Crystal; Space group; Case; Functional; Remark; Result; experiment
hcp Zn; P63/mmc; -; PET-OMat-S (machine-learned potential); doubtful: it relaxed to a cell whose proportions differ from the given one's by over 8%; cell volume per atom 15.1 Å³/atom; volume 15.21 Å³/atom (diffraction)
Cu2PbTiO4; I-4m2; at 20 GPa; PBE; -; change in cell volume -12.53 %; -
α-TiO; C2/m; (001) biaxial strain, ε = +1%; LDA; -; "E_strain 2.946 meV atom⁻¹; half-trace of the in-plane stress tensor (compression negative) 4.378 GPa"; -
ordered In0.5Al0.5Sb; P-4m2; at 8 GPa; r2SCAN+D3(BJ); -; cell volume per atom 28.0 Å³/atom; -
Cd3Se2Te; Cmc21; -; bond-order (force field); -; cell volume per atom 29.6 Å³/atom; -
LiPt6Pd; P4/mmm; -2% axial strain in the [001] direction; vdW-DF-cx; -; N(E) within ~0.2 eV of EF 1.060 states/eV per atom; -
HgZnSeTe; R3m; -; PET-MAD-S 1.6+D3(BJ) (machine-learned potential); -; "stiffness matrix element C44 16.45 GPa; Poisson's ratio (Voigt–Reuss–Hill average) 0.339; longitudinal sound velocity vl (polycrystalline) 3.200 km s⁻¹; vt (polycrystal) 1.581 km s⁻¹; Debye temperature from elastic wave velocities 173.2 K"; -
ordered Sn0.5Ge0.5; F-43m; -; r2SCAN; -; "shear modulus (VRH average) 36.21 GPa; polycrystalline Young's modulus (Hill) 88.99 GPa; stiffness matrix element C11 89.07 GPa; stiffness matrix element C12 37.49 GPa; stiffness matrix element C44 45.46 GPa"; -
V6GaSi; Pm-3; (001) biaxial strain, ε = +3%; vdW-DF-cx; -; calculated electronic band gap 0.00 eV; -
ordered Sc0.75In0.25N; Pm-3m; (001) biaxial strain, ε = -0.8%; PBE; -; "hole effective mass (harmonic mean over directions) 0.548 m0; E_strain 1.947 meV atom⁻¹; half-trace of the in-plane stress tensor (compression negative) -3.127 GPa"; -
ordered Ge0.25Si0.75C; P3m1; +1.5% axial strain in the [0001] direction; GFN1-xTB (tight binding); -; "hole effective mass (harmonic mean over directions) 0.917 m0; E_strain 3.194 meV atom⁻¹; uniaxial stress σ (positive in tension) 5.857 GPa"; -
ordered Zr0.25Ti0.75Si2; Amm2; -; r2SCAN; -; longest Si–neighbour distance in the first coordination sphere 3.163 Å; -